[HSE06@PBE] ordered In0.5Al0.5P0.5As0.5 in Pmm2, orthorhombic, (001) in-plane biaxial strain of -1.5%: computed minimum direct energy gap = 1.854 eV
[PBEsol] CaSnPbCl6 in P312, trigonal: computed minimum direct energy gap = 2.784 eV
[HSE06@PBE] LiTaO3 in R-3c, rhombohedral, uniaxially strained by -2% along [0001] (remark: doubtful: the step to a band edge, which was taken from another method's bands, may not hold here): computed minimum direct energy gap = 5.188 eV; vs measured: unstrained LiTaO3 (R3c): smallest direct gap = 4.9 eV (298 K)
[GFN1-xTB (tight binding)] WMo3S8 in Imm2 (remark: doubtful: it relaxed to a cell whose proportions differ from the given one's by over 8%): computed minimum direct energy gap = 1.249 eV
[r2SCAN] HfGeO4 in P-421m, tetragonal, at the lattice parameters of HfTiO4: computed minimum direct energy gap = 2.804 eV
[PBE] CdSe, sheet: computed minimum direct energy gap = 1.215 eV
[GLLB-SC] K2Se in P63/mmc, hexagonal, at the lattice parameters of K2S: computed minimum direct energy gap = 5.322 eV
[HSE06@PBE] MgPbO2 in P4mm, on the lattice of MgSnO2: computed minimum direct energy gap = 2.910 eV
[r2SCAN] ordered Zn0.5Cd0.5SnO2 in Amm2, orthorhombic: computed minimum direct energy gap = 1.159 eV
[HSE06] LaScO3 in P3m1, trigonal: computed minimum direct energy gap = 5.375 eV; vs measured: LaScO3 (Pnma): band gap = 6.0 eV (onset of optical conductivity)
[HSE06@PBE] Hg6Si2O7 in C2/m, +1.6% uniaxial strain along [100]: computed minimum direct energy gap = 2.419 eV
[PBE+D4] zabuyelite (Li2CO3), (100) in-plane biaxial strain of -1.5%: computed minimum direct energy gap = 5.093 eV; vs measured: unstrained Li2CO3 (C2/c): optical gap = 7.5 eV (roughly, between 7.1 and 7.6 eV by the onset's assumed shape, at 295 K, by reflection electron energy loss spectroscopy)